| Crystal | Space group | System | experimental value | Method | Remark | Result |
|---|---|---|---|---|---|---|
| orthorhombic Ba4La4Sb3As | Amm2 | - | - | PET-OMat-S (machine-learned potential) | - | shear modulus (Hill average) 15.30 GPa; Young's modulus (Hill average) 39.14 GPa; highest zone-centre vibration of the computed cell 116.1 cm⁻¹; energy of mixing from BaLaSb and BaLaAs in the I4/mmm structure 5.193 meV/atom; Poisson's ratio (Hill average) 0.279; longitudinal speed of sound in a polycrystal 2.968 km/s |
| HfPt4S2Se8 | - | Sb substituting for Se (site 6 of 8) in a sheet, 1 in 16 | - | DFT (r2SCAN) | doubtful | work function 5.64 eV |
| low-pressure magnesium boron nitride | - | Cr at the Mg position (4-fold site), site fraction 1/18 | - | r²SCAN+rVV10 | - | substitution energy 2.38 eV |
| HfAu2Zn | - | slab model of the (110) surface, slab thickness of about 9 Å | - | hybrid DFT (HSE06) | - | work function 4.56 eV |
| orthorhombic CaSn2S5 | Pmmn | atomically thin sheet, 1-layer slab | - | rVV10 | - | formation energy -0.81 eV/atom |
| orthorhombic LiIrSn4 | Fmmm | Au at the Li position, site fraction 1/4 | - | SOGGA | doubtful: it includes the strain energy of another functional's geometry | substitution energy 1.12 eV |
| tetragonal MoRhPt | I4mm | neutral Pt vacancy defect, 27-atom simulation cell | - | r²SCAN+SOC | - | density of states within about 0.4 eV of the Fermi level 0.784 states/eV per atom |
| orthorhombic Sr3InAlSi2(010) surface | Imm2 | thickness t = 9.5 Å | - | DFT (r2SCAN) | - | mean distance to the nearest neighbour 2.850 Å; distance between the film's outermost nuclei 7.692 Å; shortest distance between two atoms 2.479 Å |
| trigonal SrPt2CuSi2(10-10) surface | P-3m1 | thickness t = 10.8 Å | - | DFT (r2SCAN) | - | work function 4.51 eV |
| monoclinic SrLaIr | P21/m | Au at the Ir position, site fraction 1/8 | - | r²SCAN+SOC | doubtful: it includes the strain energy of another functional's geometry | substitution energy -0.59 eV |
| orthorhombic Ga3NP2(010) surface | Imm2 | thickness t = 5.5 Å | - | DFT (LDA) | doubtful: it includes the strain energy of another functional's geometry | surface energy 1.19 J/m2 |
| rhombohedral ordered Cd0.5Zn0.5O | R3m | Cl at the O position (next to 3 Cd and 1 Zn), site fraction 1/16 | - | DFT (LDA) | doubtful: it includes the strain energy of another functional's geometry | substitution energy 1.14 eV |
| monoclinic Zr6MoAg(100) surface | C2/m | thickness t = 9.3 Å | - | DFT (LDA) | - | work function 4.24 eV |
| Sr4Mg3Zn2 | - | slab model of the (110) surface, thickness t ≈ 8 Å (ordered-cell indices) | - | DFT-PBEsol | - | computed band gap 0.00 eV |
| orthorhombic W2Mo | Cmmm | neutral W vacancy defect (next to 4 Mo and 4 W), 24-site supercell, μ_W at the W-rich limit | - | DFT (r2SCAN) | - | formation energy 3.66 eV |
| cubic Y6In2NO | Fm-3m | - | - | DFT (LDA) | - | density of states within about 0.4 eV of the Fermi level 0.487 states/eV per atom |
| WSSe | - | sheet | - | TASK | - | ionization energy 5.46 eV |
| WMo2Te6 | P-6m2 | neutral Te vacancy (site 1 of 3), 36-atom cell | - | LC-ωPBE | - | computed widest gap near the Fermi level 4.715 eV; computed gap between filled and empty levels 4.715 eV |
| trigonal Nb4V2Mo3(10-10) surface | P-3m1 | thickness t = 11.6 Å | - | HISS | - | computed band gap 0.00 eV |
| rhombohedral Zr2Ta3C5 | R-3m | O at the C position (site 3 of 3), O doping level: 6.67% | - | hybrid DFT (HSE06) | - | density of states within about 0.4 eV of the Fermi level 0.188 states/eV per atom |
| tetragonal La4PSe3 | I4/mmm | - | - | DFT (r2SCAN) | - | density of states within about 0.4 eV of the Fermi level 0.502 states/eV per atom; shear modulus (Hill average) 40.21 GPa; Young's modulus (Hill average) 102.1 GPa; elastic constant C11 179.6 GPa; elastic constant C12 21.58 GPa; elastic constant C13 21.87 GPa |
| MoCuAl2 | Cmmm | neutral Mo vacancy, 32-atom cell, from the pure elements | - | DFT-PBEsol | - | formation energy 1.30 eV |
| monoclinic SrYCuSe3 | P21/m | - | - | WC | - | computed smallest direct gap 0.644 eV |
| Ni3Sn4 | R-3m | - | Ni3Sn4 (C2/m): volume 17.86 Å³/atom (diffraction) | DFT-PBEsol | - | volume 17.9 Å³/atom |
| tetragonal Sc4Zr5(100) surface | I4/mmm | thickness t = 9.5 Å | - | DFT (r2SCAN) | - | computed band gap 0.00 eV |
| monoclinic Ca2Pd2In3(100) surface | C2/m | thickness t = 9.5 Å | - | r²SCAN+D3(BJ)-ATM | - | density of states within about 0.2 eV of the Fermi level 0.546 states/eV per atom |
| Na2ZnSiSe4 | I-4 | (100) surface, 13.3 Å film | - | DFT (LDA) | doubtful: it includes the strain energy of another functional's geometry | surface energy 0.38 J/m2 |
| Fe3Co2Pt | P-3m1 | (10-10) surface, 3.5 Å film | - | DFT-PBEsol | - | density of states within about 0.2 eV of the Fermi level 0.839 states/eV per atom; spin polarisation near the Fermi level -53.03 % |
| cubic Ca2PdAu(110) surface | Fm-3m | thickness t = 5.0 Å | - | hybrid DFT (HSE06) | doubtful | density of states within about 0.2 eV of the Fermi level 0.410 states/eV per atom |
| Sc4Bi2O | I4/mmm | (100) surface, 10.7 Å film | - | DFT-PBEsol | - | surface energy 1.05 J/m2 |
| Sr2CuO3 | Immm | Ir substituting for Sr, 1 in 10 | - | hybrid DFT (HSE06) | doubtful: the reference from which the result counts may be unsound | substitution energy 7.46 eV |
| tetragonal TaMo6(100) surface | I4/mmm | thickness t = 7.9 Å | - | DFT (r2SCAN) | - | computed band gap 0.00 eV |